First-principles data

In the lab, CeVO4 (I41/amd) shows a band gap of 1.8 eV (powder, diffuse reflectance). r²SCANh predicts that CeVO4 (I41/amd) has a computed band gap of 1.24 eV.
In experiments on NaSb (P21/c), the band gap is 0.8 eV (monoclinic, approximate). G₀W₀@r²SCAN predicts that monoclinic NaSb (P2₁/c) (on the r2SCAN+rVV10 structure) has a computed band gap of 1.16 eV.
As measured, InBiBa2Se5 (Cmc21) has an optical gap of 1.4 eV (powder, 298 K, diffuse reflectance). optB88-vdW predicts that orthorhombic InBiBa₂Se₅ (Cmc2₁) has a computed band gap of 0.97 eV.
HSE06 gives monoclinic Nb₂CuTl₃Se₁₂ (P2₁/c) (remark: it relaxed far from the starting structure) a computed band gap of 1.80 eV.
When PtS2 (P-3m1) is measured, the band gap is 0.95 eV (layer-type structure). QSGW with the vertex gives 1T-PtS₂ (P-3m1) (on the r2SCAN+rVV10 structure) a computed band gap of 1.08 eV.
Measurements on SnO2 (P42/mnm) find a band gap of 3.6 eV (300 K, optical). B3LYP gives rutile SnO₂ (P4₂/mnm) a computed band gap of 2.83 eV.
As measured, Bi12SiO20 (I23) has a band gap of 3.25 eV (sillenite, single crystal). QSGW with the vertex gives sillenite-type Bi₁₂SiO₂₀ (on the r2SCAN structure) a computed band gap of 4.50 eV.
As measured, YLiF4 (I41/a) has a band gap of 10.0 eV (scheelite). optB86b-vdW gives scheelite YLiF₄ a computed band gap of 8.07 eV.
Measurements on FeNbSb (F-43m) find a band gap of 0.51 eV (at an unstated temperature, from high-temperature transport measurements). PBE0 predicts that cubic FeNbSb (F-43m) has a computed band gap of 1.92 eV.
CAM-B3LYP predicts that Na3WO4Cl (P4/nmm) (on the r2SCAN structure) has a computed band gap of 9.32 eV.
vdW-DF-cx gives scheelite HfGeO₄ a computed band gap of 4.24 eV.
HSE06+D3 gives chalcanthite (CuSO₄·5H₂O) a computed band gap of 4.50 eV.
As measured, CrOCl (Pmmn) has a band gap of 2.8 eV. vdW-DF2 gives orthorhombic CrOCl (Pmmn) a computed band gap of 1.33 eV.
Experimentally, As2O3 (P21/c) has a band gap of 4.0 eV (monoclinic). r²SCAN0 gives claudetite (As2O3) (P21/c) a computed band gap of 6.20 eV.
Experiment gives Dy2O3 (Ia-3) a band gap of 4.9 eV (optical edge). mBJ predicts that cubic Dy₂O₃ (on the r2SCAN structure) (remark: 4f levels left out) has a computed band gap of 6.34 eV.
HSE06 gives orthorhombic FeLaO₃ (on the r2SCAN+U structure) a computed band gap of 3.64 eV.
When CrPbO4 (P21/c) is measured, the optical gap is 2.3 eV (at room temperature, by optical absorption, on a natural crystal). LAK gives monazite-type CrPbO₄ a computed band gap of 2.34 eV.
When ZnCs2Ge3S8 (phase not stated) is measured, the band gap is 3.32 eV. PBE0 gives monoclinic ZnCs₂Ge₃S₈ (P2₁/c) (on the r2SCAN+rVV10 structure) (remark: it relaxed far from the starting structure) a computed band gap of 3.92 eV.
Experiment gives Cs2TeBr6 (Fm-3m) an optical gap of 2.2 eV (optical). HSE06 predicts that vacancy-ordered double perovskite Cs₂TeBr₆ (on the r2SCAN+rVV10 structure) has a computed band gap of 2.51 eV.
r²SCAN predicts that vacancy-ordered double perovskite SnCs₂Br₆ (Fm-3m) has a computed band gap of 1.83 eV.
r²SCAN-L gives K3Nb2AsSe11 (Cc) a computed band gap of 1.32 eV.
When HgSe (F-43m) is measured, the band gap is 0.0 eV (zero-gap material). mBJ predicts that zinc-blende HgSe (F-43m) (on the r2SCAN+rVV10 structure) has a computed band gap of 0.08 eV.
In the lab, BiSeI (Pnma) shows an optical gap of 1.28 eV (optical absorption). BEEF-vdW gives orthorhombic BiSeI (Pnma) a computed band gap of 1.62 eV.
In experiments on Nb4Ba5O15 (P-3m1), the band gap is 3.8 eV. GGA-PBE predicts that hexagonal perovskite Nb₄Ba₅O₁₅ has a computed band gap of 2.77 eV.
LC-ωPBE predicts that orthorhombic Er₂Ba₃P₄S₁₆ (Pbcn) (on the r2SCAN structure) (remark: 4f levels left out) has a computed band gap of 8.53 eV.
HSE06+D3 predicts that spinel V₂FeO₄ (remark: D3 may have made this false) has a computed band gap of 2.01 eV.
As measured, HgTlCl3 (Pnma) has a band gap of 2.74 eV (single crystal, 292 K, optical absorption edge). HSE06+D3 predicts that orthorhombic HgTlCl₃ (Pnma) (remark: D3 may have made this false) has a computed band gap of 3.76 eV.
Experiment gives Pb2CsBr5 (I4/mcm) an optical gap of 3.4 eV (tetragonal layered, single crystal, UV-vis absorption). CAM-B3LYP predicts that tetragonal Pb₂CsBr₅ (I4/mcm) (on the r2SCAN+rVV10 structure) has a computed band gap of 6.51 eV.
Experiment gives KSb (P21/c) a band gap of 0.9 eV. PBE+D3 predicts that KSb (P21/c) has a computed band gap of 0.73 eV.
DD-r²SCANH with spin-orbit coupling predicts that rhombohedral CsGeCl₃ (R3m) (on the r2SCAN+rVV10 structure) has a computed band gap of 3.22 eV.
rev-vdW-DF2 gives PbB4O7 (Pmn21) a computed band gap of 4.23 eV.
Experimentally, Sc2CdS4 (Fd-3m) has an optical gap of 2.3 eV (spinel, optical absorption). HSE06+D3 predicts that cubic Sc₂CdS₄ (Fd-3m) has a computed band gap of 1.92 eV.